crystal, space group, system, functional, remark, result, experiment
MoO3-II, P21/m, "+1.6% uniaxial strain along [010], other dimensions held", HSE06@PBE, -, calculated bandgap energy 3.35 eV, "unstrained MoO3 (orthorhombic alpha-MoO3, Pnma): band gap 3.2 eV"
orthorhombic BaPbHf2O6, Pmm2, "under uniaxial strain of +2.4% in the [001] direction, other dimensions fixed", DFT (PBE), -, electron band mass 0.98 m_0, -
spinel MnTi2O4, -, "ε_[110] = +1%, uniaxial", BLYP, -, magnetization M 0.51 Bohr magnetons per atom, -
cubic MgLu2Al, Fm-3m, -, MACE-MPA-0 (machine-learned potential), -, isotropic aggregate VP 3.835 km s⁻¹; transverse elastic wave velocity in the polycrystal 2.223 km s⁻¹; Debye temperature derived from elastic moduli 256.1 K, -
hexagonal Zr6NiTe2, P-62m, -, optB88-vdW, -, density of states N(E) averaged over approximately EF ± 0.2 eV 0.587 states/eV per atom, -
YInF6, P4/mmm, "+1.5% biaxial strain in the (110) plane, other dimensions held", HSE06@PBE, -, calculated minimum direct band gap 6.982 eV, -
orthorhombic SrCuOTe, Cmcm, -, PBE+U, -, density of states N(E) averaged over approximately EF ± 0.2 eV 0.504 states/eV per atom, -
TaMoO4, -, "two-dimensional (2D) nanosheet, under an in-plane biaxial strain of -1.5%", MACE-MPA-0 (machine-learned potential), -, energy relative to the unstrained structure 8.142 meV per atom; average in-plane stress (tensile positive) -3.305 N/m, -
VTi3O8, C222, -, DFT (PBE), -, E_f -2.85 eV/atom, -
A15 Nb3Si, Pm-3n, under an applied pressure of 4 GPa, DFT (r2SCAN), -, volume per atom 16.2 Å³ per atom, Nb3Si (Pm-3m) at ambient pressure: volume 18.79 Å³/atom (diffraction)
orthorhombic ScCoH2, Pmmm, -, DFT (LDA), -, magnetization M 0.00 Bohr magnetons per atom, -
tetragonal CaZrO2I2, P4mm, under an applied pressure of 1 GPa, PBE+D3(BJ), -, lattice parameter a 3.792 Å; lattice constant c 8.909 Å; crystal density 5.406 g/cm³; average distance from each atom to its closest neighbor 2.513 Å; shortest bond length from Ca to its first coordination sphere 2.353 Å; first-shell Ca bond distance (max.) 2.353 Å, -
monoclinic Au2BiAsO8, C2, lattice parameters set to Au2SbAsO8 values, PBEsol+D3(BJ), -, calculated bandgap energy 0.99 eV, -
RbLi7Co2O6, C2/m, -, DFT (r2SCAN), -, highest spin magnetic moment among all atomic sites 2.510 Bohr magnetons, -
monoclinic ordered GaP0.875Sb0.125, Cm, -, DFT (PBE), -, volume per atom 21.9 Å³ per atom, -
rhombohedral C3Si5, R3m, -, DFT (PBEsol), -, E_f 0.19 eV/atom, -
Au2CuSn3, C2/m, -, PET-MAD-S 1.6 (machine-learned potential), -, bulk elastic modulus 81 GPa, -
tetragonal CaH2GeO4, I-42d, -, HSE06@PBE, -, calculated bandgap energy 6.20 eV, -
HfSiC2, P63mc, -, PET-OMAD-S (machine-learned potential), -, wavenumber of the lowest-lying optical phonon at the Brillouin zone centre (negative if imaginary) 44.49 cm-1, -
In4Te2SeS, -, "sheet, +1.5% uniaxial strain along a shortest lattice vector, other dimensions held", HSE06@PBE, doubtful, IP 5.71 eV, -
hexagonal Sc2MoN2O2, P-6m2, -, DFT (PBEsol), -, volume per atom 11.9 Å³ per atom, -
ZrSnSe4, -, "two-dimensional (2D) nanosheet, under an in-plane biaxial strain of +1.5%", DFT (r2SCAN), -, IP 6.31 eV, -
monoclinic Zr2SnMoSe8, P2/m, -, DFT (r2SCAN), -, density of states N(E) averaged over approximately EF ± 0.4 eV 0.331 states/eV per atom, -
tetragonal BFN, P4/mmm, -3% equibiaxial strain in (001), CHGNet 0.3.0 (machine-learned potential), -, energy relative to the unstrained structure 22.67 meV per atom; ⟨σ∥⟩ (tension positive) -9.356 GPa, -